Simulation summary

Zn_Mn in Heusler GaMnCo2 [Fm-3m] (1-in-8 replacement) was studied in rVV10 (remark: doubtful), where its total magnetization of the cell equals 28.7 Bohr magnetons.
V_O^{0} (next to 2 Nb and 1 Ti) in monoclinic TiNb2HfO8 [C2] (pure-element reservoirs, 36-atom supercell) was studied in SevenNet-l3i5 (machine-learned potential), where its formation enthalpy equals 4.19 eV.
tetragonal Ag3AuSc2 [P4mm] was studied in r2SCAN, where its a-axis lattice constant equals 3.537 Å and its c-axis length equals 8.865 Å.
Cr substituting for Ca in CaTi2O4 [Cmcm] (1 in 6) was studied in r2SCAN, where its a-axis lattice constant equals 3.033 Å, its lattice constant b equals 9.717 Å, its c-axis length equals 10.12 Å, its mean dopant-site bond length (CN = 6) equals 2.231 Å and its lattice volume change on a per-atom basis equals -0.308 %.
Within r2SCAN+SOC, the (100) surface of YIrSi3 [I4mm] (6.2 Å film) is found to have a DOS near E_F (about ±0.2 eV) of 0.355 states/eV per atom.
Within PBEsol, the (010) surface of Y6AuSe5 [C2/m] (18.2 Å film) is found to have a surface energy of 1.03 J/m2.
The (001) facet of monoclinic AlGaP2 [P21/m] (12.9-Å-thick slab) was studied in PBEsol, where its ionization potential (IP) equals 5.09 eV.
The (100) surface of MgHf2Ni2 [P4/mbm] (7.2 Å film) was studied in r2SCAN+rVV10, where its surface energy equals 2.29 J/m2.
Within MACE-MPA-0+D3(BJ) (machine-learned potential), rhombohedral YSbO3 [R3m] (remark: doubtful: the cell's symmetry or starting geometry may have kept it from a lower structure) is found to have an E_form of -2.61 eV/atom.
Within PET-OMat-S (machine-learned potential), Co_Cr in hexagonal CrTaB4 [P6/mmm] (1-in-4 replacement) is found to have a substitution energy E_sub of 0.86 eV.
The (100) facet of monoclinic IrFe2 [C2/m] (8.3-Å-thick slab) was studied in HISS, where its DOS near E_F (about ±0.2 eV) equals 0.305 states/eV per atom, its DOS spin polarization near E_F equals -30.24 % and its largest local magnetic moment (spin contribution) equals 3.380 Bohr magnetons.
Within HSE06, NbC [Amm2] is found to have a DOS near E_F (about ±0.4 eV) of 0.602 states/eV per atom.
The (100) facet of tetragonal InIr2Hf [I4/mmm] (8.6-Å-thick slab) was studied in optB88-vdW (remark: doubtful: it includes the strain energy of another functional's geometry), where its surface energy equals 2.03 J/m2.
orthorhombic GaNiSc [Imma] was studied in MS-B86bl, where its DOS near E_F (about ±0.4 eV) equals 0.654 states/eV per atom.
Within HSE06, the (100) facet of tetragonal In2ZnRh2 [P4/mbm] (9.8-Å-thick slab) (remark: doubtful: it includes the strain energy of another functional's geometry) is found to have a surface energy of 1.77 J/m2.
Within mBEEF, Pt_Ni in tetragonal ZnNiIrNb [I-4m2] (1-in-8 replacement) (remark: doubtful: the average over energy may be far from the value at the Fermi level itself, and can even change the other way) is found to have a DOS near E_F (about ±0.4 eV) of 0.514 states/eV per atom.
Within PBEsol, Ta substituting for Cu in MgCu2SiS4 [Pmn21] (1 in 8) is found to have a computed widest DOS gap near the Fermi level E_F of 0.817 eV and a computed E_gap (HOMO-LUMO) of 0.000 eV. Experimentally, undoped MgCu2SiS4 (orthorhombic, Pmn21) has a band gap of 3.2 eV.
Within r2SCAN+rVV10, Ga substituting for Cr (4-fold site) in Cr23C6 [Fm-3m] (1 in 23) is found to have a substitution energy E_sub of 0.26 eV.
Within r2SCAN, Ta_Hf in orthorhombic AlPt2Hf2Sb [Fdd2] (1-in-8 replacement) is found to have an a-axis lattice constant of 8.839 Å, a lattice constant b of 8.845 Å, a c-axis length of 12.51 Å, a mean dopant-site bond length (CN = 10) of 2.939 Å and a lattice volume change on a per-atom basis of -0.607 %.
Within mBJ, cubic CsCdCl3 [Pm-3m] is found to have a computed widest DOS gap near the Fermi level E_F of 3.803 eV and a computed E_gap (HOMO-LUMO) of 3.803 eV. Measurements on CsCdCl3 (P63/mmc) find an optical gap of 4.75 eV (optical absorption).
Within PBEsol, Ba_i^{0} in rhombohedral Cr2Tl2BaO8 [R-3m] (pure-element reservoirs, 26-atom supercell) is found to have a formation enthalpy of 0.03 eV.
Within r2SCAN, the (100) surface of CsRbCaCl4 [I4mm] (5.3 Å film) is found to have a surface energy of 0.17 J/m2.
Within PET-MAD-S 1.6 (machine-learned potential), the (11-20) facet of rhombohedral Zn4HgS2Te3 [R3m] (8.3-Å-thick slab) is found to have a surface energy of 0.19 J/m2.
Within HSE06, the (110) surface of Zr2NbRh [P4/mmm] (7.0 Å film) is found to have a computed bandgap energy of 0.00 eV.
A neutral Zn interstitial in ZnVF5 [C2/c] (28-atom cell) was studied in r2SCAN+rVV10, where its total magnetization of the cell equals 10 Bohr magnetons and its largest local magnetic moment (spin contribution) equals 2.086 Bohr magnetons.
Within r2SCAN+rVV10, Zn_Fe in tetragonal AlFeLa2O6 [I4/m] (1-in-4 replacement) (remark: not the ground state) is found to have a total magnetization of the cell of 14 Bohr magnetons and a largest local magnetic moment (spin contribution) of 4.000 Bohr magnetons.
Within PBEsol+DMFT, TiNb2CN2 [I4/mmm] is found to have a computed bandgap energy of 0.00 eV.
Within r2SCAN, the (001) facet of tetragonal MoSc2O6 [P42/mnm] (18.5-Å-thick slab) is found to have a surface energy of 1.45 J/m2.
Within PBEsol, Ga_i^{0} in tetragonal Sn3GaIn12 [P4/mmm] (pure-element reservoirs, 32-atom supercell) is found to have a formation enthalpy of 0.43 eV.
Within r2SCAN, the (010) facet of orthorhombic HgCuSI [Pna21] (12.5-Å-thick slab) is found to have a surface energy of 0.26 J/m2.
Within HSE06, V_Pd^{0} in orthorhombic Pd4Pt2B [Fddd] (28-atom supercell) is found to have a DOS near E_F (about ±0.4 eV) of 0.584 states/eV per atom.
Within HSE12s, Ni_Pd in tetragonal In5PdZr [P4/mmm] (25% Ni doping) is found to have a DOS near E_F (about ±0.4 eV) of 0.397 states/eV per atom.